Calculated properties

Ni7Gd3B2 (#194)
functional: r2SCAN, with independent particles
film's extinction coefficient k at 365 nm: 2.80
film's refractive index n at 365 nm: 2.30

LiNbO3-type SnZnO3
functional: r2SCAN+rVV10
bulk modulus: 199 GPa

PbSb2Te4 (#166)
functional: HSE06
computed band gap: 0.48 eV

YScS2 (R-3m)
functional: isotropic Eliashberg theory in r2SCAN
superconducting temperature by isotropic Eliashberg theory: 6.2 K

GaCaGeH (#156)
functional: HSE06
complexity factor of the electrons in HSE06: 9.6
electron mass in HSE06, in the lightest direction: 0.20 mₑ
electron mass in HSE06, in the heaviest direction: 0.85 mₑ
least vertical distance from the electrons' band to the next, near its edge, in HSE06: 0.85 eV
assured complexity factor of the electrons in HSE06: 9.6
assured density-of-states mass of the electrons in HSE06: 1.23 mₑ

YBO3 (Cmcm)
functional: r²SCAN
volume: 10.9 Å³ per atom
experiment: volume 10.89 Å³/atom (diffraction)

Sn3SbTe2 (#71)
functional: r2SCAN+rVV10
shear modulus: 25 GPa
Young's modulus: 65 GPa

FeMnBiSrO6 (#146)
functional: r2SCAN+U
remark: without scattering by spins
lattice thermal conductivity along a at 300 K by the Boltzmann equation in r2SCAN+U: 2.78 W/(m K)
lattice thermal conductivity along b at 300 K by the Boltzmann equation in r2SCAN+U: 2.78 W/(m K)
lattice thermal conductivity along c at 300 K by the Boltzmann equation in r2SCAN+U: 2.92 W/(m K)
lattice thermal conductivity in its best direction at 300 K by the Boltzmann equation in r2SCAN+U: 2.92 W/(m K)
mean lattice thermal conductivity with one isotope of each element at 300 K by the Boltzmann equation in r2SCAN+U: 2.83 W/(m K)